Calculated properties

At the r2SCAN level, Cd2InPaO6 in No. 146 shows a theoretical band-gap energy of 2.57 eV. According to r²SCAN+rVV10, Ba5As2OS in No. 36 has a number of electrons in occupied 5p states per Ba atom of 5.9, a VBM-referenced center of mass of the occupied Ba 5p partial DOS of -13.33 eV, a number of electrons in occupied 4s states per As atom of 1.8, a VBM-referenced center of mass of the occupied As 4s partial DOS of -8.98 eV, a number of electrons in occupied 4p states per As atom of 4.9 and a VBM-referenced center of mass of the occupied As 4p partial DOS of -1.00 eV. According to HSE06, Sr3VSi2O8 in No. 164 has a maximum absolute site-projected moment within V spheres of 2.23 μ_B. According to r2SCAN, Sr2AgSn6 in Amm2 has a Sr-4d N(E_F) per eV per Sr atom of 0.36, an Ag-4d N(E_F) per eV per Ag atom of 0.050, a Sn-5s N(E_F) per eV per Sn atom of 0.039 and a Sn-5p N(E_F) per eV per Sn atom of 0.36. At the r2SCAN level, NbIrGa in No. 187 shows an average atomic basin volume of niobium from Bader analysis of 13.3 Å^3, an average atomic basin volume of iridium from Bader analysis of 19.8 Å^3 and an average atomic basin volume of gallium from Bader analysis of 13.2 Å^3. According to r2SCAN, HfRh4Zn2Ge in No. 123 has a formation energy of -0.75 eV per atom. According to r2SCAN, V12MoAl3 in No. 47 has a zz component of the Mo electric-field-gradient tensor in its principal axis system of 3.44 ×10²¹ V/m², a η of the EFG at Mo of 0.86, an absolute value of the nuclear quadrupole coupling constant of molybdenum of 1.83 MHz and a highest Mo NQR frequency of 0.495 MHz. At the GW (G0W0 from r²SCAN) level, GeAsSe in No. 12 shows a theoretical band-gap energy of 1.27 eV. According to r2SCAN, LaScIr2Ga2 in No. 164 has a L* of 81, an a* coordinate in CIELAB color space of -4, a b* (CIELAB color) of 7 and a C* of 8. According to r2SCAN, La2TiIr4P3 in No. 115 has a formation energy of -1.10 eV per atom. At the r²SCAN+rVV10 level, CrSeCl in P3m1 shows a zz component of the Cl electric-field-gradient tensor in its principal axis system of -0.78 ×10²¹ V/m², a η of the EFG at Cl of 0.00, an absolute value of the nuclear quadrupole coupling constant of chlorine of 1.55 MHz and a highest Cl NQR frequency of 0.773 MHz. According to r²SCAN+U, vanadium fluorophosphate in No. 2 has an electron effective mass m* of 3.10 m0. At the r²SCAN+rVV10 level, Sr3Ir2Sb4 in No. 12 shows a theoretical band gap in the presence of spin-orbit coupling of 0.00 eV. According to r2SCAN, ThMn2Si2 in No. 139 has a volume of 17.6 A^3/atom. As measured, it has a volume of 16.70 Å³/atom (diffraction). At the r2SCAN level, Mg3Ag2Al in P4/mmm shows a L* of 94, an a* coordinate in CIELAB color space of 0.00, a b* (CIELAB color) of 2 and a C* of 2. At the r²SCAN shifted to the HSE06 gap level, Ce3MnGaS7 in No. 173 shows a refractive index for 589 nm light polarised normal to the c axis of 2.48 and a c-axis refractive index at 589 nm of 2.47. According to r²SCAN+rVV10, Bi6SnTe10 in R-3m has a single-crystal elastic constant C11 of 71.6 GPa, a single-crystal elastic constant C12 of 18.8 GPa, a single-crystal elastic constant C13 of 19.8 GPa, a single-crystal elastic constant C33 of 34.7 GPa, a single-crystal elastic constant C44 of 22.1 GPa and a single-crystal elastic constant C14 of -11.4 GPa. At the r2SCAN level, La3FeSiS7 in No. 173 shows a magnetic moment of 0.00 μ_B/atom. At the r2SCAN level, MnAu6In in No. 12 shows a K_0 of 130 GPa. According to r2SCAN, SrGa2Al4 in No. 65 has a width of the photon-energy range with hyperbolic dispersion of 0.00 eV and a ⟨ε_2^inter⟩ (800–2500 nm) of 38. According to r2SCAN, Ag3MnF8 in No. 148 has a mean combined spin moment of each Mn atom and the polarization it induces of 1.99 μ_B. At the r²SCAN+U level, CaCuMg14O16 in No. 47 shows a magnetic moment of 0.00 μ_B/atom. According to r²SCAN+rVV10 shifted to the HSE06 gap, CuPuCl4 in C2/c has a n(0) of 1.84, an optical dielectric constant of 3.40, a n(589 nm) of 1.89, a long-wavelength refractive-index anisotropy of 0.111, an optical birefringence at 589 nm of 0.126 and a V-number of 20. At the r²SCAN+rVV10 level, Rb3ThNp3Se8 in No. 12 shows a theoretical minimum direct band gap of 0.93 eV and a theoretical band gap in the presence of spin-orbit coupling of 0.66 eV. According to r2SCAN, RaPa2N4 in No. 227 has a theoretical minimum direct band gap with spin-orbit coupling of 2.31 eV. At the r2SCAN level, Sc6MnSb2 in No. 189 shows an imaginary part of the interband dielectric function at 3 eV of 9.5 and an imaginary part of the interband dielectric function at 5 eV of 7.6. At the r2SCAN level, Ag3Au3Al2 in No. 189 shows a bare plasma frequency ω_pl of 5.65 eV, a root-mean-square Fermi velocity of 9.03 ×10⁵ m/s, a λ × ρ_0 of 15.1 ×10⁻¹⁶ Ω m², a minimum plasma frequency of 5.30 eV, a maximum plasma frequency of 6.28 eV and a product of bulk resistivity and mean free path (ρ_0λ) along the optimal axis of 11.3 ×10⁻¹⁶ Ω m². At the r²SCAN+rVV10 level, RbHI3 in No. 12 shows a theoretical minimum direct band gap with spin-orbit coupling of 1.83 eV. According to r²SCAN+rVV10, Rb2PtTeSe in No. 44 has a splitting of the top two valence bands of 0.37 eV. According to r²SCAN+rVV10, C10H9BrClNO2 in No. 4 has a single-crystal elastic constant C46 of 1.3 GPa. At the r2SCAN level, K3NpSi2O8 in No. 12 shows a volume of 15.2 A^3/atom. According to r2SCAN, RuNb4S8 in No. 194 has a reflectance trough wavelength of 650 nm and a reflectance at the local minimum of the reflection spectrum of 32 %.